Volume: calculated and measured

CrB (Cmcm)
- calculated, PBE: 8.35 Å³/atom
- calculated, r2SCAN: 8.26 Å³/atom
- calculated, BLYP: 8.62 Å³/atom
- calculated, HSE06: 8.048 Å³/atom
- calculated, vdW-DF3-opt2: 8.25 Å³/atom
- calculated, PBE0: 8.34 Å³/atom
- calculated, PBEsol: 8.135 Å³/atom
- calculated, LDA: 7.94 Å³/atom
- lab: 8.55 Å³/atom (diffraction)
- lab: 8.50 Å³/atom (diffraction)

CsCl-type NdTl
- calculated, r2SCAN: 29.34 Å³/atom
- calculated, PBE: 29.86 Å³/atom
- lab: 28.49 Å³/atom (diffraction)

calcium sulfite hemihydrate (Ca2(SO3)2·H2O)
- calculated, r2SCAN: 12.99 Å³/atom
- lab: 13.05 Å³/atom (diffraction)

OsC6N4H8Cl4 (P-1)
- calculated, r2SCAN+rVV10: 12.06 Å³/atom
- lab: 12.45 Å³/atom (100 K, diffraction)